Simulation summary

When Li2NiMnTi2O8 (C2/m) is calculated with r²SCAN+U (remark: without scattering by spins), the κ$_{ph}$,a (300 K, r2SCAN+U BTE) is 6.67 W m⁻¹ K⁻¹, the b-axis κ$_{L}$ at 300 K from the phonon BTE with r2SCAN+U is 10.47 W m⁻¹ K⁻¹, the c-axis lattice thermal conductivity at 300 K from the Boltzmann transport equation with r2SCAN+U is 7.01 W m⁻¹ K⁻¹, the largest eigenvalue of κ$_{lat}$ (r2SCAN+U, phonon BTE, T = 300 K) is 10.47 W m⁻¹ K⁻¹ and the directionally averaged isotopically pure lattice thermal conductivity κ$_{lat}$ at 300 K from the Boltzmann transport equation with r²SCAN+U is 7.89 W m⁻¹ K⁻¹.
We ran PBEsol on CaGaGe (P6$_{3}$/mmc, No. 194) (wavelength: 555, thickness: 200) and found that its smallest principal plasma frequency ħω_p is 2.25 eV, its plasma frequency anisotropy ω$_{p}$,mid/ω$_{p}$,max along the principal axes is 1, its R at 555 nm is 56 %, its plasmonic FOM (−Re ε/Im ε) at 555 nm is 0.00, its CIELAB lightness is 79 and its a* value is 0.00.
When ilmenite CdSnO3 (R-3) is calculated with a photodiode's simulation (drift-diffusion, with HSE06's gap and AMSET on r²SCAN's bands), the photodiode f$_{3dB}$ is 5.63 GHz, the η × f$_{3dB}$ is 1.01 GHz and the saturation current density J$_{sat}$ is 2322.2 A/cm².
When PbVO3 (P4mm) is calculated with r²SCAN+U, the average volume per atom is 13.7 A^3/atom. Experiment gives it a volume of 13.49 Å³/atom (293 K, diffraction).
When Y12Co6Bi (Im-3) is calculated with r²SCAN, the formation energy per atom is -0.20 eV atom⁻¹.
When MgSb$_{4}$Se$_{7}$ (P$\bar{3}$m1, No. 164) (temperature: 900, bands: hse06, carriers: holes, doping: 19) is calculated with strained cells' levels (r²SCAN, without spin-orbit coupling), the deformation potential constant for holes is 6.3 eV.
We ran r²SCAN on Nb3Al2C (P4132) and found that its formation energy per atom is -0.56 eV atom⁻¹.
When Ta$_{3}$W$_{2}$Mo$_{4}$ (P$\bar{3}$m1, No. 164) is calculated with the bands' velocities (r²SCAN, with PBEsol's spin-orbit correction), the plasma frequency (r2SCAN, with any SOC correction) is 6.22 eV.
When MgTaB$_{4}$ (P6/mmm, No. 191) is calculated with PBEsol, the ρ$_{calc}$ is 7.41 g/cc, the energy relative to competing phases is 37 meV per atom and the electronic DOS g(E$_{F}$) is 0.29 per eV per atom.
When Sc$_{3}$InS$_{6}$ (I4$_{1}$/amd, No. 141) is calculated with r²SCAN+rVV10, the energy of the next band above the CBM at the same k-point, relative to the CBM is 0.59 eV, the smallest energy separation to the next band among states near the valence band maximum is 0.00 eV, the hole effective mass in the lightest direction is 1.24 m₀, the m$_{h}$* along the heaviest direction is 9.18 m₀, the magnitude of the exchange splitting of the valence band edge is 0.00 eV and the separation ΔE between the top valence band and the next lower band at the hole band edge is 0.00 eV.
We ran r²SCAN on pyrite-type GeO$_{2}$ and found that its ρ$_{calc}$ is 6.72 g/cc, its energy relative to competing phases is 238 meV per atom and its cohesive energy is 4.77 eV atom⁻¹. Experimentally, GeO2 (tetragonal, P42/mnm) has a density of 6.239 g/cm³ (298 K) and a cohesive energy of 4.9919 eV per atom (0 K).
We ran HSE06 on CdIn$_{3}$AsTe$_{4}$ (P1, No. 1) and found that its formation energy per atom is -0.46 eV atom⁻¹.
When Mo$_{3}$Cr$_{2}$MnB$_{4}$ (Pm, No. 6) is calculated with r²SCAN, the compression modulus is 267 GPa.
We ran PBE0 on ferroelectric LiTaO3 (R3c) and found that its high-frequency dielectric constant is 4.29, its minimum optical phonon frequency at q = 0 is 145 cm⁻¹ and its maximum zone-center phonon frequency with LO-TO splitting is 935 cm⁻¹. In the lab, LiTaO3 (R3c) shows an electronic permittivity of 4.497 (single crystal, in the basal plane, 300 K, polarized infrared reflectivity).
We ran r²SCAN+U on NiCoV4O12 (P1) and found that its elastic shear modulus is 58 GPa and its Young's modulus E is 147 GPa.
We ran vdW-DF-cx on Ge$_{2}$Se$_{3}$ (P$\bar{3}$1m, No. 162) and found that its formation energy per atom is -0.18 eV atom⁻¹.
When Bi$_{4}$Sb$_{3}$Te (P$\bar{3}$m1, No. 164) (wavelength: 633, thickness: 10) is calculated with r²SCAN+rVV10, from the optical spectrum, the Drude plasma frequency is 1.34 eV.
When ZnBeSe$_{2}$ (I$\bar{4}$2d, No. 122) is calculated with r²SCAN, the BTE-calculated LTC along the a axis at 300 K using r2SCAN is 17.76 W m⁻¹ K⁻¹, the r2SCAN lattice thermal conductivity κ$_{L}$ in the b direction at 300 K from the phonon Boltzmann equation is 17.76 W m⁻¹ K⁻¹, the phonon thermal conductivity along the c axis at 300 K from r2SCAN Boltzmann transport calculations is 18.15 W m⁻¹ K⁻¹, the Λ$_{50}$ at 300 K (phonon BTE, r2SCAN) is 170.5 nm, the lattice contribution to the thermal conductivity at 300 K (directional average, single isotope per element, r2SCAN + BTE) is 19.16 W m⁻¹ K⁻¹ and the fractional four-phonon contribution to the inverse lifetime of heat-carrying phonons at 300 K from Boltzmann transport theory at the r2SCAN level is 7.8 %.
When Ti$_{8}$C$_{5}$ (R$\bar{3}$m, No. 166) is calculated with r²SCAN, the elastic shear modulus is 122 GPa and the Young's modulus E is 298 GPa.
When MnIn2F6 (Pnma) is calculated with r²SCAN+U, the formation energy per atom is -2.63 eV atom⁻¹.
We ran Meep, on r²SCAN on Ba$_{2}$ScO$_{4}$ (I4/mmm, No. 139) and found that its WGP extinction ratio at 365 nm is 0.0 dB and its WGP transmission T (λ = 365 nm) is 96 %.
When Cr$_{3}$(PO$_{4}$)$_{2}$ (P2$_{1}$/c, No. 14) is calculated with r²SCAN+U, the largest atomic magnetic moment is 3.16 μB, the saturation magnetic polarisation J$_{s}$ is 0.00 T and the energy of the lowest non-ferromagnetic order relative to the ferromagnetic state is -20 meV per magnetic atom.
We ran r²SCAN on a (100)-oriented surface of Sc$_{6}$MgNi$_{2}$ (Immm, No. 71) (spin polarization neglected) and found that its work function Φ is 3.01 eV.
We ran G0W0 with spin-orbit coupling on CdSiP$_{2}$ (I$\bar{4}$2d, No. 122) and found that its calculated energy gap is 2.10 eV. Experiment gives it a band gap of 2.1 eV (single crystal).
When a (101)-oriented surface of Pd$_{5}$InAl$_{2}$ (I4/mmm, No. 139) is calculated with r²SCAN, the surface energy γ is 1.53 J/m².
When AgAlSiO$_{4}$ (R3c, No. 161) is calculated with r²SCAN, the calculated energy gap is 3.00 eV.
When Nb3Si2 (P4/mbm) is calculated with r²SCAN, the width of the hyperbolic energy window is 0.00 eV, the chroma C* is 5, the CIELAB lightness is 77, the a* value is 2, the b* is 4 and the smallest principal plasma frequency ħω_p is 3.04 eV.
When BaPdIn$_{6}$ (P4/mmm, No. 123) is calculated with r²SCAN, the compression modulus is 53 GPa.
We ran DD-r²SCANH with spin-orbit coupling on Ag$_{2}$In$_{2}$GeS$_{6}$ (Cc, No. 9) and found that its bandgap difference (lowest direct − fundamental, DD-r2SCANH) is 0.00 eV.
When wurtzite GaN is calculated with HSE06, on the structure from r²SCAN, the ε$_{∞}$ (HSE06) is 5.14. As measured, GaN (P63mc) has an electronic permittivity of 5.35 (hexagonal, 298 K).
When TaTe$_{2}$ (P6$_{3}$/mmc, No. 194) is calculated with LDA, the calculated energy gap is 0.00 eV. Experiment gives TaTe2 (C2/m) a band gap of 0 eV (metallic, no gap).
When GeSe$_{2}$ (Fdd2, No. 43) is calculated with HSE06, the calculated energy gap is 2.48 eV. Measurements on GeSe2 (amorphous) find an optical gap of 2.24 eV (298 K, approximate).